{"formula": "In4AlGaN6", "sg": "Cm, monoclinic", "case": "neutral missing In atom (site 1 of 4), 36-atom supercell, referenced to the pure elements", "xc": "r2SCAN", "remark": "doubtful: it includes the strain energy of another functional's geometry", "E_form [eV]": 6.10}
{"formula": "BiSbSe2Te", "sg": "R3m, rhombohedral", "xc": "HSE06@PBE", "theoretical smallest direct gap [eV]": 0.616, "lab value": "BiSbSe2Te (alloy, R-3m): band gap 0.16 eV (300 K, onset of infrared transmittance)"}
{"formula": "TlGaAlP3 (010)", "sg": "Imm2, orthorhombic", "case": "8.0 Å thick", "xc": "r2SCAN+D3(BJ)", "remark": "doubtful: it includes the strain energy of another functional's geometry", "surface formation energy [J/m2]": 0.90}
{"formula": "hafnium silicate (010)", "sg": "Cmmm, orthorhombic", "case": "9.8 Å thick", "xc": "HSE06@PBE", "E_vac − E_CBM [eV]": 5.06}
{"formula": "In3Ga4P2As5", "sg": "R3m, rhombohedral", "xc": "LDA", "theoretical E_LUMO − E_HOMO [eV]": 0.000}
{"formula": "niobium nitride (110)", "sg": "I4_1md, tetragonal", "case": "5.1 Å thick", "xc": "MACE-MPA-0+D3(BJ) (machine-learned potential)", "surface formation energy [J/m2]": 3.42}
{"formula": "Ga2NAs (11-20)", "sg": "R3m, rhombohedral", "case": "5.4 Å thick", "xc": "PBEsol", "average distance from each atom to its closest neighbor [angstrom]": 2.040, "film thickness t from the outermost nuclear positions [angstrom]": 4.525, "separation of the closest pair of atoms [angstrom]": 1.871}
{"formula": "Hf2Si2SeS", "sg": "P4mm, tetragonal", "case": "C-on-S substitution, 1 in every 4 substituted", "xc": "PET-OMat-S+D3(BJ) (machine-learned potential)", "substitution energy [eV]": 4.06}